Computed values

HSE06+D3 predicts that trigonal AlBrS [P3m1] has a calculated smallest direct gap of 3.662 eV and an energy relative to the P21/m structure of 23.76 meV/atom. HSE06+D3 predicts that monoclinic H4O2SSeSi2 [Pc] (under an applied pressure of 3 GPa) has a calculated smallest direct gap of 4.625 eV and a hole mass (harmonic mean over directions) of 2.110 m_e. r²SCAN+rVV10 gives monoclinic At6C6 [P21/c] a calculated smallest direct gap of 0.750 eV. GW (G0W0 from r²SCAN) gives seifertite (O2Si) a calculated smallest direct gap of 9.089 eV. When O2Si (P42/mnm) is measured, the optical gap is 8.75 eV (single crystal, 290 K, optical absorption threshold).